We ran r2SCAN meta-GGA on a (11-20) slab of hexagonal NbS (space group P-6m2, no. 187) (d_slab = 6.5 Å) and found that its surface energy is 1.3 J/m². When alpha-Co2Si is calculated with DFT (PBE), the density of states within about 0.4 eV of the Fermi level is 0.981 states/eV per atom, the spin polarisation near the Fermi level is -7.70 % and the largest spin moment on one atom is 0.400 μB. We ran DFT (PBE) on P_{Si} in 3C-SiC (space group F-43m, no. 216) (site fraction 1/27) and found that its substitution energy is 1.3 eV. We ran DFT (PBE) on Pt2Al3 (space group P-3m1) and found that its formation energy is -1.0 eV per atom. Experiment gives Pt2Al3 (P-3m1) a formation enthalpy of -475 kJ/mol (quoted from the de Boer and Pretorius compilations). When Zr_{Nb}^0 in hexagonal ZrTaNb2N4 (space group P-6m2, no. 187) (32-atom supercell, referenced to the pure elements) is calculated with r2SCAN meta-GGA, the formation energy is -1.1 eV. When Bi_{Se} (site 4 of 4) in trigonal InGa3Se4 (space group P3m1, no. 156) (site fraction 1/16) is calculated with r2SCAN+D3(BJ), the lattice constant a is 3.846 Å, the lattice constant c is 16.19 Å, the mean distance from the doped site to its 3 nearest neighbours is 2.692 Å and the change in volume per atom is 1.113 %. When tetragonal RuNiGe2 (space group P4/mmm, no. 123) is calculated with DFT (PBEsol), the bulk modulus is 193 GPa. We ran DFT (PBE) on a (010) slab of orthorhombic Sc2InN3 (space group Immm, no. 71) (d_slab = 4.5 Å) and found that its ionization potential is 3.9 eV.